Simulation summary

[r2SCAN] vacancy-ordered double perovskite Cs2TeCl6: volume per atom = 32.6 Å^3/atom; vs expt.: volume 31.69 Å³/atom (diffraction)
[PBEsol] ordered Ga0.5Al0.5P [R3m, #160], -2.4% biaxial strain in the (0001) plane: volume per atom = 19.6 Å^3/atom
[PBEsol] ordered CuAl0.5Ga0.5O2 [P-3m1, #164]: C33 = 538.9 GPa, C44 = 33.46 GPa, VRH Poisson's ratio = 0.322, longitudinal sound velocity v_l (polycrystalline) = 6.839 km s⁻¹, speed of sound (shear waves, polycrystal) = 3.506 km s⁻¹, θ_D from elastic constants = 535.0 K
[LDA] VCl3 [R-3, #148], +1.5% biaxial strain in the (0001) plane (remark: not the ground state): maximum site-projected spin moment = 1.725 Bohr magnetons
[MACE-MPA-0 (machine-learned potential)] Ca2Si2AsP2Br3 [Cm, #8]: volume per atom = 27.2 Å^3/atom
[r2SCAN] orthorhombic LaScO3 [Pnma, #62]: calculated band gap E_g = 4.50 eV; vs expt.: band gap 6.0 eV (onset of optical conductivity)
[AM05] NiMoAl10 [P312, #149]: volume per atom = 14.8 Å^3/atom
[HSE06] anatase TiO2 [I41/amd, #141]: calculated band gap E_g = 3.60 eV; vs expt.: band gap 3.2 eV (anatase, bulk)
[PBE+rVV10L] Li2NbOsO6 [R3], +1.2% biaxial strain in the (0001) plane: DOS within ~0.2 eV of E_F = 0.577 states/eV per atom
[PBEsol] Zn3N2O8 [P21/c, #14] (remark: without LO-TO splitting): highest optical phonon frequency at Γ = 996 1/cm
[r2SCAN] Sr3Hf2ZrO9 [P4/mmm], -1.5% biaxial strain in the (001) plane: volume per atom = 13.7 Å^3/atom
[PBE] HfNb3O8 [Immm, #71], at 12 GPa: volume per atom = 11.6 Å^3/atom
[PBE] CoZn2O3 [Cmc21, #36], spins alternating (001) planes: maximum site-projected spin moment = 2.405 Bohr magnetons, E − E(FM start) = -20.36 meV per Co atom
[PBEsol] Ga3TeSeS, two-dimensional crystal: ionization energy = 5.45 eV
[PBE] Ta10Ge3Si3 [Fmm2]: unit cell dimension a = 9.350 angstrom, lattice parameter b = 12.04 angstrom, length of lattice vector c = 9.349 angstrom, ρ = 13.33 g/cc, average nearest-neighbor distance ⟨d_NN⟩ = 2.615 angstrom, shortest Ge–neighbor distance in the first coordination shell = 2.493 angstrom
[PBEsol] Hf2NbO6 [P-3m1, #164], -1.5% uniaxial strain along [1-100]: DOS within ~0.2 eV of E_F = 0.652 states/eV per atom, elastic strain energy = 1.132 meV atom⁻¹, σ_uniaxial (tensile > 0) = -2.647 GPa
[PBE] La2Co2AlB2 [C2/c, #15]: E_f = -0.26 eV per atom
[PBEsol] MgCd2ZnS4 [P3m1], +1% biaxial strain in the (0001) plane: volume per atom = 23.1 Å^3/atom
[vdW-DF-cx] KLaHf2O6 [Amm2]: calculated lowest direct band-gap energy E_dir = 3.724 eV
[PBEsol] HfCoNiSi2 [I-4m2], +1.2% biaxial strain in the (001) plane: unit cell dimension a = 3.735 angstrom, length of lattice vector c = 9.557 angstrom, ρ = 8.775 g/cc, average nearest-neighbor distance ⟨d_NN⟩ = 2.370 angstrom, shortest Co–neighbor distance in the first coordination shell = 2.242 angstrom, longest center-to-vertex distance in the Co coordination polyhedron = 2.242 angstrom
[LAK] TiVN2 [Pmm2, #25], -1% biaxial strain in the (010) plane: volume per atom = 9.3 Å^3/atom
[PBEsol] Hg2NBr [R3m], at 2 GPa: volume per atom = 22.3 Å^3/atom
[PBE+U] LiHgVF6 [P-31c, #163]: maximum site-projected spin moment = 1.880 Bohr magnetons
[PBE+D3(BJ)] alpha-SnO, -0.75% biaxial strain in the (001) plane: ε_⊥ (normal to the (001) plane) = 0.416 %